First-principles data

Crystal & Symmetry & System & measured & Method & Result \\
\hline
B4 MgSe & - & +3.6% biaxial (11-20) strain at constant perpendicular cell length & - & PET-OMat-S (machine-learned potential) & energy difference ΔE with respect to the unstrained lattice 20.39 meV per atom; half-trace of the in-plane stress tensor (compression negative) 3.149 GPa \\
BeMgZn2S4 & P-42m & - & - & DFT (LDA) & longitudinal wave velocity of the polycrystalline aggregate 6.185 km s⁻¹; S-wave velocity of the polycrystalline material 3.221 km s⁻¹; θ_D from elastic constants 409.2 K \\
Pt2CuAl & P4/mmm & - & - & r²SCAN+SOC & D(E) averaged from about 0.4 eV below to about 0.4 eV above E_F 0.214 states/eV per atom \\
Zr2Si & P-62m & - & Zr2Si (I4/mcm): volume = 19.29 Å³/atom (diffraction) & PET-MAD-S 1.6 (machine-learned potential) & cell volume per atom 19.9 A^3/atom \\
Heusler Co2MnGa & - & -1% equibiaxial strain in (111) & unstrained Co2MnGa (Fm-3m): saturation moment per atom = 1.02 μB & TPSS & net spin moment 1.02 μ_B/atom \\
LaAgPt2Tl2 & Cccm & - & - & mBEEF & formation energy -0.30 eV atom⁻¹ \\
α-GeSe & - & uniaxially strained by -1% along [010] & unstrained GeSe (Pnma): volume = 22.57 Å³/atom (diffraction) & DFT (LDA) & cell volume per atom 21.7 A^3/atom \\
Pt3Ag2Cu & P-3m1 & - & - & DFT (PBEsol) & formation energy -0.08 eV atom⁻¹ \\